Task: estimate the DFT (PBEsol) result for monoclinic Ag5Cu (space group Cm) (remark: without LO-TO splitting).
Answer: top optical phonon 192 cm⁻¹

Task: estimate the DFT (PBEsol) result for orthorhombic La3PdGe3 (space group Imm2) (remark: without LO-TO splitting).
Answer: top optical phonon 235 cm⁻¹

Task: estimate the DFT (PBEsol) result for orthorhombic Pd4Ge (space group Cmmm) (remark: without LO-TO splitting).
Answer: top optical phonon 249 cm⁻¹

Q: What does DFT (PBEsol) give for tetragonal Ti5MoRu4 (space group P4/mmm) (remark: without LO-TO splitting)?
A: The top optical phonon is 366 cm⁻¹.

Q: What does DFT (PBEsol) give for CaCu2Al (space group P63/mmc) (remark: without LO-TO splitting)?
A: The top optical phonon is 342 cm⁻¹.

Task: estimate the DFT (PBEsol) result for Y2RhAl4Ge2 (space group I4/mmm) (remark: without LO-TO splitting).
Answer: top optical phonon 368 cm⁻¹

Q: What does DFT (PBEsol) give for orthorhombic TaVSi (space group Pnma) (remark: without LO-TO splitting)?
A: The top optical phonon is 474 cm⁻¹.

Q: What does DFT (PBEsol) give for rhombohedral Hf2ZrN2 (space group R3m) (remark: without LO-TO splitting)?
A: The top optical phonon is 502 cm⁻¹.

Q: What does r2SCAN meta-GGA give for trigonal CsGaBiH (space group P3m1) (remark: without LO-TO splitting)?
A: The top optical phonon is 1600 cm⁻¹.

Q: What does DFT (PBEsol) give for monoclinic Zr8N2O3 (space group C2/m) (remark: without LO-TO splitting)?
A: The top optical phonon is 563 cm⁻¹.

Task: estimate the DFT (PBEsol) result for Ag2HgBr4 (space group I-42m) (remark: without LO-TO splitting).
Answer: top optical phonon 153 cm⁻¹

Task: estimate the DFT (PBEsol) result for tetragonal Au4Ag3Al (space group P4/mmm) (remark: without LO-TO splitting).
Answer: top optical phonon 272 cm⁻¹

Task: estimate the rVV10 result for monoclinic AlPS4 (space group C2/m) (remark: without LO-TO splitting).
Answer: top optical phonon 569 cm⁻¹

Task: estimate the EAM (force field) result for tetragonal Fe3Pt2Ni (space group P4/mmm) (remark: without LO-TO splitting).
Answer: top optical phonon 291 cm⁻¹

Q: What does DFT (PBEsol) give for orthorhombic YSc2PtGa3Ge2 (space group Amm2) (remark: without LO-TO splitting)?
A: The top optical phonon is 247 cm⁻¹.

Task: estimate the MACE-MPA-0 (machine-learned potential) result for monoclinic Zr3Cu4Al2 (space group C2/m) (remark: without LO-TO splitting).
Answer: top optical phonon 294 cm⁻¹

Q: What does PET-OMat-S (machine-learned potential) give for orthorhombic ordered La2S0.5Se2.5 (space group Immm) (remark: without LO-TO splitting)?
A: The top optical phonon is 224 cm⁻¹.

Task: estimate the DFT-LDA result for tetragonal SrAg2Te2 (space group I4/mmm) (remark: without LO-TO splitting).
Answer: top optical phonon 142 cm⁻¹

Task: estimate the DFT (PBEsol) result for hexagonal Sc4C2SSe (space group P-6m2) (remark: without LO-TO splitting).
Answer: top optical phonon 580 cm⁻¹

Task: estimate the MACE-MPA-0 (machine-learned potential) result for orthorhombic Ca2In3 (space group Fdd2) (remark: without LO-TO splitting).
Answer: top optical phonon 154 cm⁻¹

Q: What does DFT (PBEsol) give for tetragonal BeCu2I4 (space group I-42m) (remark: without LO-TO splitting)?
A: The top optical phonon is 433 cm⁻¹.

Task: estimate the PET-OMat-S (machine-learned potential) result for CrSi2 (space group Fddd) (remark: without LO-TO splitting).
Answer: top optical phonon 490 cm⁻¹
In experiments on CrSi2 (P6222), the highest zone-centre phonon is 456 cm⁻¹ (the highest Raman-active mode, at 295 K, by Raman spectroscopy, on a single crystal).

Task: estimate the MACE-MPA-0 (machine-learned potential) result for Y2Pd6Sb3 (space group P-62m) (remark: without LO-TO splitting).
Answer: top optical phonon 200 cm⁻¹

Task: estimate the EAM (force field) result for tetragonal Fe5Co3PtNi (space group P4mm) (remark: doubtful: it relaxed to a cell whose proportions differ from the given one's by over 8%; without LO-TO splitting).
Answer: top optical phonon 287 cm⁻¹